Calculated properties

[r2SCAN+U] rhombohedral NiP₂O₇ in R-3, No. 148: rate of change of the band gap with pressure = 24.8 meV/GPa, theoretical volume deformation potential of the band gap aV = -2.08 eV, theoretical V(∂Eg^dir/∂V) = -2.54 eV, inverse volume compressibility = 84.0 GPa
[r²SCAN] cubic Sr₂AlRuO₆ in Fm-3m, No. 225: rate of change of the band gap with pressure = -9.9 meV/GPa, theoretical volume deformation potential of the band gap aV = 1.84 eV, theoretical V(∂Eg^dir/∂V) = 1.24 eV, logarithmic volume derivative of the magnetic moment = 0.20, inverse volume compressibility = 186 GPa
[r2SCAN+U] rhombohedral NaBi₂FeO₆ in R3, No. 146: rate of change of the band gap with pressure = 0.9 meV/GPa, theoretical volume deformation potential of the band gap aV = -0.09 eV, theoretical V(∂Eg^dir/∂V) = -0.60 eV, logarithmic volume derivative of the magnetic moment = 0.02, inverse volume compressibility = 104 GPa
[r2SCAN+rVV10] Mg4Se3S in R3m: rate of change of the band gap with pressure = 82.1 meV/GPa, theoretical volume deformation potential of the band gap aV = -4.36 eV, theoretical V(∂Eg^dir/∂V) = -4.36 eV, inverse volume compressibility = 53.0 GPa
[r²SCAN] monoclinic SrPdP₆ in C2/m, No. 12: rate of change of the band gap with pressure = 103 meV/GPa, theoretical volume deformation potential of the band gap aV = -3.57 eV, theoretical V(∂Eg^dir/∂V) = -1.87 eV, inverse volume compressibility = 34.6 GPa
[r²SCAN] monoclinic CsAsOF₄ in P2₁/c, No. 14: rate of change of the band gap with pressure = 50.6 meV/GPa, theoretical volume deformation potential of the band gap aV = -0.91 eV, theoretical V(∂Eg^dir/∂V) = -1.34 eV, inverse volume compressibility = 18.0 GPa
[r²SCAN] tetragonal Ba₂Sc₂O₅ in P4/mmm, No. 123: rate of change of the band gap with pressure = 9.5 meV/GPa, theoretical volume deformation potential of the band gap aV = -1.09 eV, theoretical V(∂Eg^dir/∂V) = -1.09 eV, inverse volume compressibility = 115 GPa
[r²SCAN] cubic barium holmium tantalate in Fm-3m, No. 225 (remark: 4f levels left out): rate of change of the band gap with pressure = 14.0 meV/GPa, theoretical volume deformation potential of the band gap aV = -2.18 eV, theoretical V(∂Eg^dir/∂V) = -2.18 eV, inverse volume compressibility = 156 GPa
[r2SCAN+rVV10] trigonal Ge₃TeSe₂ in P3m1, No. 156: rate of change of the band gap with pressure = -3.5 meV/GPa, theoretical volume deformation potential of the band gap aV = 0.12 eV, theoretical V(∂Eg^dir/∂V) = 3.27 eV, inverse volume compressibility = 34.3 GPa
[r2SCAN+rVV10] monoclinic Cd₂ZnTe₃ in Cc, No. 9: rate of change of the band gap with pressure = 80.7 meV/GPa, theoretical volume deformation potential of the band gap aV = -3.68 eV, theoretical V(∂Eg^dir/∂V) = -3.68 eV, inverse volume compressibility = 45.6 GPa
[r2SCAN+rVV10] monoclinic C₉H₁₁NO₅ in P2₁, No. 4: rate of change of the band gap with pressure = -116 meV/GPa, theoretical volume deformation potential of the band gap aV = 1.72 eV, theoretical V(∂Eg^dir/∂V) = 1.54 eV, inverse volume compressibility = 14.8 GPa
[r2SCAN+rVV10] tetragonal thallium gallium ditelluride in I4/mcm, No. 140: rate of change of the band gap with pressure = -176 meV/GPa, theoretical volume deformation potential of the band gap aV = 5.04 eV, theoretical V(∂Eg^dir/∂V) = 3.42 eV, inverse volume compressibility = 28.6 GPa
[r2SCAN+rVV10] cubic K₆NbAs₃O in P2₁3, No. 198: rate of change of the band gap with pressure = 116 meV/GPa, theoretical volume deformation potential of the band gap aV = -2.60 eV, theoretical V(∂Eg^dir/∂V) = -2.62 eV, inverse volume compressibility = 22.5 GPa
[r²SCAN] monoclinic PbPdSi(P₂O₇)₂ in P2₁/m, No. 11: rate of change of the band gap with pressure = 30.9 meV/GPa, theoretical volume deformation potential of the band gap aV = -1.89 eV, theoretical V(∂Eg^dir/∂V) = -2.19 eV, inverse volume compressibility = 61.0 GPa
[r2SCAN+U] monoclinic Na₂CrCl₄ in P2₁/c, No. 14: rate of change of the band gap with pressure = -85.5 meV/GPa, theoretical volume deformation potential of the band gap aV = 2.26 eV, theoretical V(∂Eg^dir/∂V) = 2.26 eV, logarithmic volume derivative of the magnetic moment = 0.07, inverse volume compressibility = 26.5 GPa
[r²SCAN] eitelite Na₂Mg(CO₃)₂: rate of change of the band gap with pressure = 17.7 meV/GPa, theoretical volume deformation potential of the band gap aV = -1.29 eV, theoretical V(∂Eg^dir/∂V) = -2.64 eV, inverse volume compressibility = 73.2 GPa; vs measured: bulk modulus = 71.1 GPa (single crystal, synchrotron single-crystal XRD in a diamond-anvil cell to 13.7 GPa)